{"compound": "ZnZr₂N", "space_group": "#63", "method": "HSE06", "volume [Å³ per atom]": 15.6}
{"compound": "SnCdAsSb", "space_group": "#160", "system": "lithium dopant on a cadmium site, on 1 of 7 sublattice sites", "method": "PBEsol", "substitution energy [eV]": -0.15}
{"compound": "europium(III) oxide (Eu₂O₃)", "space_group": "#12", "method": "HSE06", "largest spin moment on one atom [μB]": 5.955}
{"compound": "Ga₂Rh₃Mn", "space_group": "#164", "system": "neutral vacant gallium site, 36-atom simulation cell", "method": "optB88-vdW", "density of states within about 0.4 eV of the Fermi level [states/eV per atom]": 0.504, "spin polarisation near the Fermi level [%]": 41.71, "net spin moment of the cell [μB]": 25.03, "largest spin moment on one atom [μB]": 3.474}
{"compound": "ZnTe", "space_group": "R-3m", "method": "PBEsol+D3", "calculated band gap [eV]": 0.67, "experiment": "ZnTe (sphalerite, F-43m): band gap = 2.2 eV"}
{"compound": "diplatinum silicide (Pt₂Si)", "space_group": "#157", "system": "rhenium dopant on a platinum site (4-fold site), on 1 of 18 sublattice sites", "method": "HSE06", "density of states within about 0.4 eV of the Fermi level [states/eV per atom]": 0.229}
{"compound": "CdMgSe₂", "space_group": "#26", "system": "indium dopant on a cadmium site, on 1 of 8 sublattice sites", "method": "TM", "remark": "doubtful: it includes the strain energy of another functional's geometry", "substitution energy [eV]": 1.08}
{"compound": "Zn₃NiPt", "space_group": "#15", "system": "(001) surface plane, film thickness 6.4 Å", "method": "PBEsol", "density of states within about 0.2 eV of the Fermi level [states/eV per atom]": 0.490}
{"compound": "RuFe₅Ti₃Si₂Ge", "space_group": "#8", "method": "HSE06", "bulk modulus [GPa]": 254}
{"compound": "InGaZnO4", "space_group": "R3m", "system": "Sb substituting for In, 1 in 4", "method": "HSE06", "calculated widest gap near the Fermi level [eV]": 1.656, "calculated gap between filled and empty levels [eV]": 1.656, "experiment": "undoped InGaZnO4 (R-3m): band gap = 3.27 eV (powder, optical gap)"}
{"compound": "CoRh₄", "space_group": "#12", "system": "(001) surface plane, film thickness 5.6 Å", "method": "SOGGA", "remark": "doubtful: it includes the strain energy of another functional's geometry", "surface energy [J/m²]": 2.97}
{"compound": "IrPd5", "space_group": "P-6m2", "system": "(11-20) surface, 8.2 Å film", "method": "HSE06", "work function [eV]": 4.90}